Compound & Space group & System & Theory & Remark & Result & observed \\
\hline
Rb3CuCd2Cl9 & P-3m1 & - & HSE & - & computed band gap 1.46 eV & - \\
Ba4PdN & C2/m & - & r2SCAN+rVV10 & - & states at the Fermi level per eV per atom of its element (Ba 5d) 0.45; states at the Fermi level per eV per atom of its element (Pd 4d) 0.028; states at the Fermi level per eV per atom of its element (N 2p) 0.15 & - \\
RuVCl₆ & P31m & - & r2SCAN+U+rVV10 shifted to the HSE06 gap & - & computed onset above band gap 0.13 eV; direct absorption at 589 nm 8.8 per μm & - \\
FeAuO & Cm & - & r²SCAN & - & elastic constant (C25) 2.0 GPa & - \\
In₂AsP & P4̄m2 & - & r2SCAN+rVV10 and r2SCAN & - & hole polaron mass 0.48 m_e & - \\
Hf₃FeNi₂ & Cmmm & - & r2SCAN + SOC & - & magnetic anisotropy constant 0.46 MJ/m³; magnetic anisotropy energy 0.18 meV per magnetic atom & - \\
Cs₃RbMn₂Br₉ & P3̄m1 & - & r²SCAN & - & spin wave stiffness 115 meV Å²; exchange stiffness 0.77 pJ/m & - \\
half-Heusler ScAuSn & F-43m & Au on Sc's site & DD-RSH-CAM & - & transition level above valence band (0/-1) 0.03 eV; transition level below conduction band (0/-1) 0.09 eV; transition level above valence band (-1/-2) 0.11 eV; transition level below conduction band (-1/-2) 0.01 eV & - \\
LuNbO₄ & C2/m & p-type carriers & HSE06 + SOC & The holes are so heavy that they may hop rather than move in bands, which the calculation assumes & Seebeck coefficient at 600 K (doping 1e+18 per cm³) 875 μV/K; Seebeck coefficient at 600 K (doping 1e+19 per cm³) 676 μV/K; Seebeck coefficient at 600 K (doping 1e+20 per cm³) 478 μV/K; Seebeck coefficient at 600 K (doping 1e+21 per cm³) 278 μV/K & - \\
PbVO₃Cl & Pnma & r2SCAN+rVV10 optimized structure & G₀W₀@r2SCAN, plus r2SCAN's shift by spin-orbit coupling & - & computed least direct gap 3.71 eV & band gap = 2.25 eV (powder, diffuse reflectance) \\
HfS3 on BiOI & - & - & r2SCAN+rVV10 with HSE06 band edges & - & electron barrier from the lower sheet into the upper 0.222 eV & - \\
Fe₃S₈ & R3̄ & - & HSE & - & sizes of the largest moments within atomic spheres (Fe) 1.10 μB & - \\
Rb₂CrBr₂Cl₂ & Cmce & - & r2SCAN + SOC & - & orbital moments (spins along c, Cr) -0.007 μB; orbital moments (spins along b, Cr) -0.007 μB & - \\
CdS & P6₃mc & conduction-band electrons & HSE06 + SOC & - & Seebeck coefficient at 300 K (doping 1e+18 per cm³) -270 μV/K; Seebeck coefficient at 300 K (doping 1e+20 per cm³) -27 μV/K & - \\
AgRhGeS₄ & Imma & - & HSE06 + SOC & - & undoped Seebeck coefficient (900 K) -429 μV/K & - \\
BaMo₃O₁₀ & P2₁/c & interstitial Ba (Baᵢ), under the most favorable growth conditions for the defect & r2SCAN with HSE06 band edges & further charges may be stable & formation energy with Fermi level in mid gap 1.96 eV & - \\
BaGd₂PtO₅ & P4/mbm & - & r2SCAN + SOC & - & orbital moments (spins along c, Gd) 0.016 μB; orbital moments (spins along a, Gd) 0.017 μB & - \\
K₃ScSi₂O₇ & P6₃/mmc & conduction-band electrons & r2SCAN + SOC & - & highest power factor over relaxation time (900 K) 16 ×10¹⁰ W/(m K² s) & - \\
Zr2FePdBi2 & I-42d & - & HSE06 + SOC & - & undoped Seebeck coefficient (600 K) -204 μV/K; undoped Seebeck coefficient (900 K) -134 μV/K & - \\
ScAlN₂ & Pmc2₁ & N antisite on the Al site (NAl) & r2SCAN with HSE06 band edges & - & transition level below conduction band (-3/-4) 0.99 eV & - \\
S₀.₈₁Sb₀.₁₉ glass & - & - & r²SCAN & - & static dielectric constant 8.024 & - \\
Sr2NiPdO5 & Cmc21 & - & r2SCAN+U & - & mean field temperature 58 K; Curie Weiss temperature -63 K & - \\
Li₂CuHgF₈ & C2/m & - & r²SCAN & - & field gradient's asymmetry (Li) 0.64; field gradient Vzz (Cu) -24.2 ×10²¹ V/m² & - \\
TlHoSe₂ & R3̄m & conduction-band electrons & HSE & - & Seebeck coefficient at 900 K (doping 1e+18 per cm³) -760 μV/K; Seebeck coefficient at 900 K (doping 1e+19 per cm³) -561 μV/K; Seebeck coefficient at 900 K (doping 1e+20 per cm³) -365 μV/K; Seebeck coefficient at 900 K (doping 1e+21 per cm³) -180 μV/K & - \\